Calculated properties

Crystal, Space group, System, Functional, Average volume per atom [Å³/atom], measured
Ni2SeS, P-6m2, -, r2SCAN+rVV10, 15, -
ZnGaSnSb3, R3m, -, r2SCAN+rVV10, 28, -
BaSrYBiO6, "P4_2/n, tetragonal", -, r2SCAN meta-GGA, 15, -
Ba2MgIrO6, "Fm-3m, cubic", -, r2SCAN meta-GGA, 13, -
La2MnGa10, "I4/mmm, tetragonal", -, GGA-PBEsol, 19, -
Hf3B, "R-3m, rhombohedral", -, r2SCAN meta-GGA, 18, -
Sn3Ge2, P-3, -, r2SCAN meta-GGA, 30, -
CaMgPb, "P4/nmm, tetragonal", -, r2SCAN meta-GGA, 28, -
AlBO3, "I-4m2, tetragonal", -, r2SCAN meta-GGA, 7, AlBO3 (R-3c): volume = 7.91 Å³/atom (diffraction)
Zn3Be2SiP2Se4, "Cm, monoclinic", -, r2SCAN meta-GGA, 20, -
ScZr3N5, "Pnma, orthorhombic", -, r2SCAN meta-GGA, 12, -
SrLaCuN2, "I4_1/amd, tetragonal", -, r2SCAN meta-GGA, 18, -
InSbO4, "P-42_1m, tetragonal", NM calculation, r2SCAN meta-GGA, 12, -
SrLa2MnO6, "P2_1/m, monoclinic", -, HSE06 hybrid DFT, 13, -
TlAg2IO6, "R-3, rhombohedral", -, r2SCAN+rVV10, 13, -
As2S5, "Fdd2, orthorhombic", -, r2SCAN+rVV10, 28, -
Sr2Ga2Te5, "Cc, monoclinic", -, r2SCAN meta-GGA, 35, -
NdCuO3, "R-3c, rhombohedral", -, r2SCAN+U, 11, -
TlFeO3, "R3c, rhombohedral", -, r2SCAN+U, 12, TlFeO3 (Pnma): volume = 11.28 Å³/atom (diffraction)
Ru2P2Se, Pnma, -, r2SCAN+rVV10, 15, -
Ni3Pd4, "I4/mmm, tetragonal", -, r2SCAN meta-GGA, 13, -
Hg2SiSF6, "Fd-3m, cubic", -, r2SCAN meta-GGA, 14, -
Rh2GeS5, P-1, -, r2SCAN+rVV10, 18, -
Ge3O5, "Pmmn, orthorhombic", -, r2SCAN meta-GGA, 14, -